Computed values

With HSE06 hybrid DFT, we obtain for LaPtBiO6 (P312, No. 149) a formation energy of -1.59 eV atom⁻¹.
Calculations on Ni6SiAs (P4/mmm, No. 123) with r2SCAN meta-GGA yield a theoretical density of 8.758 g/cc, a ⟨d_NN⟩ of 2.453 Å, a unit-cell parameter a of 3.504 Å, a length of lattice vector c of 7.029 Å and a mean distance between the arsenic site and the 12 closest atoms of 2.505 Å.
Calculations on SrZn3Ag2 (P6/mmm, No. 191) with GGA-PBEsol yield a bulk modulus B_0 of 71 GPa.
Calculations on Mg4Cd2TeSe5 (P1) (-2% uniaxial strain along [001]) with r2SCAN meta-GGA yield an atomic volume of 28.0 Å^3/atom.
With HSE06 hybrid DFT, we obtain for Ga2Al2N3P (P3m1, No. 156) (remark: without LO-TO splitting) a maximum zone-center phonon frequency (no LO-TO splitting) of 755 cm-1.
Calculations on Ra2LaSbO6 (R-3, No. 148) with PET-MAD-S 1.6 (machine-learned potential) yield a bulk modulus B_0 of 120 GPa.
Calculations on LuNi (Pm-3m, No. 221) with r2SCAN meta-GGA yield an average DOS within approximately ±0.2 eV of the Fermi level of 0.586 states/eV per atom, an avg. Fermi velocity v_F of 7.121 10⁵ m/s, a direction-averaged Drude plasma frequency of 6.635 eV and a direction-averaged ρλ of 7.782 10⁻¹⁶ Ω m².
Calculations on PbCd3Se3Te (Pmm2, No. 25) (+1.5% (010) biaxial strain) with r2SCAN meta-GGA yield a unit-cell parameter a of 4.546 Å, a length of lattice vector b of 8.988 Å, a length of lattice vector c of 6.537 Å, a theoretical density of 5.651 g/cc, a ⟨d_NN⟩ of 2.724 Å and a distance from selenium to the closest atom in its first coordination shell of 2.659 Å.
With PET-OMat-S (machine-learned potential), we obtain for Al5P3Bi2 (R3m, No. 160) an elastic stiffness coefficient c44 of 26.59 GPa, a Hill-averaged Poisson ratio of 0.288, a longitudinal wave speed c_L in a polycrystal of 4.685 km s⁻¹, a polycrystalline transverse sound velocity of 2.556 km s⁻¹ and a Debye temperature from elastic constants of 289.4 K.
With DFT-LDA, we obtain for ZrCuIn (P63mc, No. 186) an average DOS within approximately ±0.2 eV of the Fermi level of 0.306 states/eV per atom.
With PET-OMAD-S+D3(BJ) (machine-learned potential), we obtain for Sc2GaAlN4 (P4/mmm, No. 123) an atomic volume of 9.9 Å^3/atom.
Calculations on Y4LaAl5 (P4/mmm, No. 123) (using the Y4ScAl5 cell parameters) with GGA-PBEsol yield an average DOS within approximately ±0.2 eV of the Fermi level of 0.315 states/eV per atom.
With HISS, we obtain for Ti3RePd2 (P4/mmm, No. 123) (using the Ti3ReNi2 cell parameters) a lowest optical-branch frequency at the BZ center (negative for an imaginary mode) of 107.8 cm-1.
Calculations on NaIrS2 (R3m, No. 160) with WC yield an electron effective mass of 0.34 m0.
With PET-MAD-S 1.6 (machine-learned potential), we obtain for Ba2Ca2Au4As3P (Cm, No. 8) an atomic volume of 24.4 Å^3/atom.
Calculations on Mg2Hg5S7 (R3m, No. 160) with vdW-DF-cx (remark: doubtful: it includes the strain energy of another functional's geometry) yield a formation energy of -0.55 eV atom⁻¹.
With r²SCAN-L, we obtain for YAuCu (I4mm) an average DOS within approximately ±0.2 eV of the Fermi level of 0.380 states/eV per atom and an avg. Fermi velocity v_F of 6.099 10⁵ m/s.
Measurements on unstrained WO3 (P21/c) find a volume of 13.24 Å³/atom (diffraction). With GGA-PBEsol, we obtain for WO3 (Pm-3m) (+2.4% biaxial strain in the (111) plane) an atomic volume of 14.1 Å^3/atom.
As measured, MnPt (P4/mmm) has a band gap of 0 eV (metallic, no gap). Calculations on MnPt (P4/mmm) with r²SCAN+rVV10 yield a calculated E_g of 0.00 eV.
Calculations on SrNiCuSi (R3m, No. 160) (using the SrNiCuGa cell parameters) with rVV10 yield an average DOS within approximately ±0.2 eV of the Fermi level of 0.546 states/eV per atom and an avg. Fermi velocity v_F of 4.895 10⁵ m/s.
With HISS, we obtain for Y2Zr3Zn2 (R3m, No. 160) (using the La2Zr3Zn2 cell parameters) a calculated E_g of 0.00 eV.
With MACE-MPA-0 (machine-learned potential), we obtain for MnAu2Ga (Fm-3m, No. 225) (uniaxial ε_[110] = +2.4%, ε_⊥ = 0) a lowest optical-branch frequency at the BZ center (negative for an imaginary mode) of 65.98 cm-1.
With r2SCAN meta-GGA, we obtain for NbW2S4 (C2/m) a theoretical density of 8.391 g/cc, a ⟨d_NN⟩ of 2.441 Å, a unit-cell parameter a of 13.41 Å, a length of lattice vector b of 3.150 Å, a length of lattice vector c of 5.994 Å and a cell angle beta (conventional cell) of 113.1 °.
With GGA-PBEsol, we obtain for SnGe5N8 (Pm) a ⟨ε_∞⟩ of 5.502 and a zero-frequency electronic refractive index (directional average) of 2.345.